DFT results

Pr2NiTiO6 [Fm-3m], at 12 GPa
functional: PBEsol
volume: 11 Å³ per atom

In5P3As2 [R3m]
functional: MACE-MPA-0 (machine-learned potential)
volume: 28 Å³ per atom

Ge2SSe [Pmn21]
functional: rev-vdW-DF2
volume: 22 Å³ per atom

Ag2Sc2TeSe3 [Fmm2]
functional: PBEsol
volume: 28 Å³ per atom

face-centered cubic copper
functional: r2SCAN
volume: 11 Å³ per atom
measured: volume = 11.81 Å³/atom (diffraction)

chalcopyrite AGSe
functional: LDA
volume: 24 Å³ per atom
measured: volume = 24.26 Å³/atom (diffraction)

Ni4AgPdSn2 [R3m]
functional: PET-OMat-S (machine-learned potential)
volume: 15 Å³ per atom

Cr3Fe3GaBi [Pm], -4.5% uniaxial strain along [100]
functional: PBEsol
remark: doubtful
volume: 13 Å³ per atom

silver cobalt oxide [R-3m]
functional: PET-OMat-S+D3(BJ) (machine-learned potential)
volume: 11 Å³ per atom

cubic PbTiO3 [Pm-3m]
functional: PBEsol
volume: 12 Å³ per atom
measured: PbTiO3 (P4mm): volume = 12.68 Å³/atom (298 K, diffraction)

Hf2TaNbC4 [C2/m]
functional: PBE
volume: 12 Å³ per atom

SnSiO4 [I41/amd]
functional: PBEsol
volume: 11 Å³ per atom

GaAl2PAs2 [Cm], -0.75% biaxial strain in the (001) plane
functional: PBE
volume: 22 Å³ per atom

PZT 50/50 [Pmm2]
functional: r2SCAN
volume: 14 Å³ per atom

yttrium orthoaluminate [R-3]
functional: LDA
volume: 11 Å³ per atom
measured: YAlO3 (P63/mmc): volume = 12.34 Å³/atom (diffraction)

gamma-CuTi-type TiAg
functional: r²SCAN+SOC
volume: 17 Å³ per atom
measured: TiAg (P4/mmm): volume = 17.17 Å³/atom (diffraction)